Computed values

| Compound | Space group | Case | Method | Remark | Valence band maximum below the vacuum level [eV] | measured |
|---|---|---|---|---|---|---|
| α-GeSe | Pnma | sheet, 5 layers | DFT-PBE | - | 4.52 | GeSe (orthorhombic layered, Pnma): ionisation energy = 5.48 eV (XPS) |
| CdZnSeTe | R3m | (11-20) surface, 4.3 Å film | HSE06@PBE | - | 6.11 | - |
| Ag1 Bi1 P2 S6 | - | two-dimensional crystal | DFT-PBEsol | doubtful | 6.26 | - |
| (0001) In1 O3 Sc1 surface | R3̄, no. 148 | film thickness 14.3 Å | HSEsol | - | 7.23 | - |
| (001) ordered Zr₀.₅Ti₀.₅O₂ surface | P2₁, no. 4 | film thickness 5.1 Å | vdW-DF-cx | - | 4.37 | - |
| LaNbO4 | I41/a | (001) surface, 11.5 Å film | HSE06@PBE | - | 8.05 | - |
| InGaSb2 | P3m1 | (11-20) surface, 6.7 Å film | DFT-PBEsol | - | 4.93 | - |
| 4H-lead iodide | - | two-dimensional crystal, 3-layer | PBEsol+D3(BJ) | - | 6.06 | - |
| ZrGeO4 | I-4m2 | (100) surface, 7.7 Å film | DFT-r2SCAN | - | 6.99 | - |
| Br4 Nb2 S3 Se1 | Cm, no. 8 | two-dimensional crystal, 1L | r2SCAN+D3(BJ) | - | 5.85 | - |
| zinc-blende GaP | F-43m | (110) surface, 7.7 Å film | PBEsol+D3 | - | 5.37 | ionisation energy = 6.01 eV ((110) face) |
| molybdenum sulfide selenide (MoSeS) | C2/m, no. 12 | two-dimensional crystal, 1L | PBE+D3(BJ) | - | 5.54 | - |